formula	space group	system	theory	remark	result	observed
AsS	C2/c, no. 15	-	PBEsol+D3	doubtful: it includes the strain energy of another functional's geometry	formation energy -0.15 eV per atom	formation enthalpy = -134.7 kJ/mol for As4S4 (298.15 K, fluorine bomb calorimetry)
RhNb2Ta3	P4/mmm, no. 123	(001)-plane biaxial strain: -0.75%	r2SCAN	-	density of states within about 0.2 eV of the Fermi level 0.806 states/eV per atom; energy relative to the unstrained cell 1.969 meV/atom; mean in-plane stress, positive in tension -2.346 GPa	-
VPt	P4/mmm, no. 123	-	LAK	-	volume 14.4 Å³ per atom	volume = 14.08 Å³/atom (diffraction)
GaIn3Te2S2	F222, no. 22	under an applied pressure of 3 GPa	r2SCAN	doubtful: the k-mesh, or the interpolation on it, may be too coarse	volume 26.3 Å³ per atom	-